Q: What does DFT-LDA give for Sn$_3$S$_4$Te$_2$ (P3m1)?
A: The V/N is 24 Å³/atom.

Q: What does GGA-PBEsol give for GaAl$_2$Mn$_6$Si$_3$ (Immm)?
A: The V/N is 12 Å³/atom.

Q: What does GGA-PBEsol give for PbSnGe$_2$ (Pmc2$_1$)?
A: The V/N is 30 Å³/atom.

Task: estimate the GGA-PBEsol result for Ag2MgSiTe4 (I-42m).
Answer: V/N 30 Å³/atom

Measurements on NbInO4 (P2/c) at ambient pressure find a volume of 11.96 Å³/atom (diffraction).
Task: estimate the r2SCAN+D3(BJ) result for NbInO$_4$ (P2/c) (at 4 GPa).
Answer: V/N 12 Å³/atom

Q: What does GGA-PBEsol give for Nb$_2$S$_5$ (C2/m)?
A: The V/N is 26 Å³/atom.

In experiments on CuPd (Pm-3m) at ambient pressure, the volume is 13.34 Å³/atom (diffraction).
Task: estimate the MS-B86bl result for B2 CuPd (Pm-3m) (at 16 GPa).
Answer: V/N 12 Å³/atom

Q: What does HSE06 hybrid DFT give for AlGaNi (F-43m)?
A: The V/N is 15 Å³/atom.

Measurements on HgF (I4/mmm) find a volume of 18.25 Å³/atom (diffraction).
Task: estimate the DFT-LDA result for HgF (I4/mmm).
Answer: V/N 17 Å³/atom

Q: What does HSE06 hybrid DFT give for RuNi$_2$Nb$_2$Ti (I4/mmm)?
A: The V/N is 14 Å³/atom.

Task: estimate the r2SCAN meta-GGA result for wurtz-stannite CdCu$_2$SiSe$_4$ (+1% uniaxial strain along [010]).
Answer: V/N 22 Å³/atom

Q: What does GGA-PBEsol give for VAg$_3$S$_2$Se$_2$ (Cmm2)?
A: The V/N is 26 Å³/atom.

Q: What does HSE06 hybrid DFT give for Sn3Ge (C2/m)?
A: The V/N is 32 Å³/atom.

Task: estimate the r2SCAN meta-GGA result for Al$_5$MoTi$_2$ (Pmm2).
Answer: V/N 16 Å³/atom

Task: estimate the SCAN+rVV10 result for Sn$_2$VNb$_3$ (Amm2).
Answer: V/N 18 Å³/atom

Q: What does SOGGA give for GaInAs2 (R-3m)?
A: The V/N is 20 Å³/atom.

Task: estimate the optPBE-vdW result for GaAgSc (Amm2).
Answer: V/N 19 Å³/atom

Task: estimate the HISS result for K3RbAg2Sb2 (Pm).
Answer: V/N 36 Å³/atom

Q: What does r2SCAN+rVV10 give for YTeH (P-6m2) (-1.2% uniaxial strain along [0001])?
A: The V/N is 19 Å³/atom.

Task: estimate the MS-PBEl result for GaW$_2$C (P6$_3$/mmc) (at 1.5 GPa).
Answer: V/N 13 Å³/atom

Task: estimate the GGA-PBEsol result for ordered BaYAgSTe$_{0.5}$Se$_{1.5}$ (Cm).
Answer: V/N 26 Å³/atom

Measurements on SiBr4 (P21/c) find a volume of 33.91 Å³/atom (147 K, diffraction).
Task: estimate the PET-OMat-S+D3(BJ) (machine-learned potential) result for SiBr$_4$ (I-42m).
Answer: V/N 34 Å³/atom

Task: estimate the GGA-PBEsol result for CaCuB (P-6m2).
Answer: V/N 16 Å³/atom

Task: estimate the GGA-PBEsol result for ZrS$_2$ (P2$_1$/c).
Answer: V/N 20 Å³/atom